DFT results

formula & space group & case & theory & remark & total (electronic + ionic) dielectric constant & lab value \\
\hline
orthorhombic lanthanum yttrium oxide & Pnma, No. 62 & +2.4% (001) biaxial strain & GGA-PBEsol & - & 36.5 & LaYO3 (Pnma): static permittivity 29 (film, La2O3 and Y2O3 combined 1:1) \\
NaHCl2 & Pnnm & - & GGA-PBEsol & - & 7.8 & - \\
wurtzite ZnS & P63mc & - & PBEsol+U & - & 8.3 & ZnS (F-43m): static permittivity 8.9 (300 K, oscillator fit to infrared reflectivity) \\
Al₃GaP₄ & P3m1, No. 156 & at the lattice parameters of GaAl₃As₄ & r²SCAN & - & 10.9 & - \\
AcLi₂BS₄ & I-42m, No. 121 & - & r2SCAN+D3(BJ)-ATM & - & 10.6 & - \\
chalcopyrite magnesium germanium phosphide & - & under uniaxial strain of +2.4% in the [001] direction & GGA-PBEsol & - & 12.1 & - \\
K3Cu2AgC6 & C2/m & - & r²SCAN & - & 5.9 & - \\
IrKTe₂ & P-3m1, No. 164 & - & GGA-PBEsol & doubtful & 14.2 & - \\
ZnMgPoTe & Cc, No. 9 & - & r²SCAN & - & 9.9 & - \\
baddeleyite-type TaNO & - & -0.8% (010) biaxial strain & GGA-PBEsol & - & 26.1 & - \\
MgLi₂Cl₄ & Cmmm, No. 65 & - & r²SCAN & - & 8.8 & - \\
LiGaSeS & I212121 & +1.5% biaxial strain in the (001) plane, other dimensions held & GGA-PBEsol & - & 8.5 & - \\
Cu3VS3Se & R3m & +0.75% uniaxial strain along [11-20] & GGA-PBEsol & - & 8.3 & - \\
CdMg₃Se₄ & Cmmm, No. 65 & at the lattice parameters of Mg₃ZnSe₄ & GGA-PBEsol & doubtful & 17.6 & - \\
wurtzite-stannite Cu₂MgSiSe₄ & - & [010]–[100] shear strain: +4.5% & GGA-PBEsol & doubtful & 10.4 & - \\
hexagonal cadmium sulfide & - & under uniaxial strain of +2% in the [0001] direction & r²SCAN & - & 9.0 & unstrained CdS (P63mc): static permittivity 9.02 (300 K, for shear acoustic mode) \\